SrTi2O5 (010) surface in Pmmn, orthorhombic; DFT-r2SCAN; surface energy 0.92 J/m2
1T-silicon ditelluride; r²SCAN+D4; formation energy 0.04 eV/atom
HgAu4Ge2S7 in Cc, monoclinic; DFT-r2SCAN; formation energy -0.15 eV/atom
pyrochlore neodymium stannate; DFT-r2SCAN; volume 13.6 Å³/atom
double perovskite tricalcium tungstate; DFT-r2SCAN; depth of the self-trapped electron's level 1.42 eV; electron self-trapping energy 0.46 eV
TaCo2B2 in C2/m, monoclinic; DFT-r2SCAN; largest atomic moment 1.15 μB; magnetisation 0.00 T; size of the spin polarisation at Fermi level 0.00 %; lead of parallel spins over the best other order -23 meV per magnetic atom
NbGa3 (112) surface in I4/mmm, tetragonal; RPBE; adsorption energy of H by RPBE -0.20 eV; adsorption energy of N by RPBE -0.31 eV; adsorption energy of H less that of N by RPBE 0.11 eV
cubic TiS2 in Fd-3m, (100) surface; DFT-r2SCAN; surface energy 0.44 J/m2
ZrNb3C4 in R-3m, neutral C vacancy; DFT-r2SCAN; change of the net moment by a vacancy 0.00 μB
InTaO3 in C2/m; DFT-HSE06; calculated band gap 2.50 eV
Y3CoO6 in Cmc2_1, orthorhombic; r²SCAN+rVV10; shear modulus 61 GPa; Young's modulus 160 GPa
Li2CdSiTe4 in I-42m; DFT-HSE06; calculated band gap 2.10 eV
chromium uranate in Pbcn, orthorhombic; r²SCAN+U; magnetic moment 0.67 μB/atom
orpiment (arsenic trisulfide); r²SCAN+rVV10; shear modulus 14 GPa; Young's modulus 34 GPa [measured: As2S3 (amorphous): shear modulus = 6 GPa, Young's modulus = 15.9 GPa (298 K)]
K9Y3Si12O32F2 in P-1; DFT-r2SCAN; density 2.86 g/cm³; energy above competing phases -20 meV/atom; cohesive energy 5.95 eV/atom
MoAs2Te2O10 in C2/c, monoclinic; r²SCAN+rVV10; calculated band gap 2.90 eV
LaRh6Ge4 in P-6m2, hexagonal; DFT-r2SCAN; magnetic moment 0.00 μB/atom
ordered Hg0.75Cd0.25Te in P-43m, cubic, Si_i; r²SCAN+rVV10; binding energy of one added Si atom -2.45 eV; volume that one added Si atom takes up 31.8 Å³; change of the cell's net moment with one Si atom added 0.00 μB
Ho3ONSe2 in C2/m, monoclinic; DFT-r2SCAN; volume 20.3 Å³/atom
Sr2CdWO6 in P2_1/c, monoclinic; r²SCAN+rVV10; density 6.97 g/cm³; energy above competing phases -10 meV/atom; cohesive energy 5.76 eV/atom
potassium tetratitanate (001) surface in C2/m, monoclinic; DFT-r2SCAN; surface energy 0.57 J/m2
Ba2NbO4 in I4/mmm, tetragonal; r²SCAN+rVV10, for its lowest face; surface energy 0.61 J/m²
LiNi2O4 in Imma; DFT-HSE06; formation energy -1.24 eV/atom
alpha-BaZn2As2; DFT-HSE06; calculated least direct gap 0.73 eV; calculated band gap with spin-orbit coupling 0.66 eV [measured: BaZn2As2 (tetragonal ThCr2Si2-type (beta), I4/mmm): band gap = 0.23 eV (ceramic, four-probe dc conductivity)]
2H-LiNbS2 in P6_3/mmc, hexagonal, H_i; the study of a defect (r²SCAN+rVV10, against HSE06's band edges); defect's formation energy in mid-gap, under the growth that favours it 1.68 eV
SrLaMgRuO6 in Pc, monoclinic; DFT-HSE06; calculated band gap 2.74 eV
Dy3NSe3 in Pnma, orthorhombic; DFT-HSE06 (remark: 4f levels left out); calculated band gap 1.90 eV
Ca7BeGe16O40 in P1, triclinic; DFT-HSE06; calculated band gap with spin-orbit coupling 4.59 eV; density 4.78 g/cm³; energy above competing phases 32 meV/atom
Y3AgN (130) surface in Imma, orthorhombic; DFT-r2SCAN; surface energy 1.30 J/m2
hexagonal gallium(III) sulfide in P6_1, hexagonal, Zn_Ga; r²SCAN, against HSE06's band edges; defect's deepest level, from the nearer band edge 0.86 eV; dopant acceptor level above the valence-band top 0.86 eV
Li3Pt in Fm-3m, cubic; DFT-r2SCAN; magnetic moment 0.00 μB/atom
Au8In2Al in Immm, orthorhombic; DFT-r2SCAN; volume 18.6 Å³/atom